Calculated properties

Within revPBE, calcium difluoride (CaF2) (Pmc21) is found to have a volume of 15.0 Å³ per atom. Experimentally, CaF2 (Fm-3m) has a volume of 13.59 Å³/atom (diffraction).
Within PET-MAD-S 1.6 (machine-learned potential), RuMnP2 (P21/m) ((100) in-plane biaxial strain of -1.5%) is found to have a volume of 11.9 Å³ per atom.
Within r2SCAN, TaNbP2 (P3m1) is found to have a volume of 16.1 Å³ per atom.
Zn3Hg3Pb2S8 (P3m1) was studied in PBE, where its volume equals 26.1 Å³ per atom.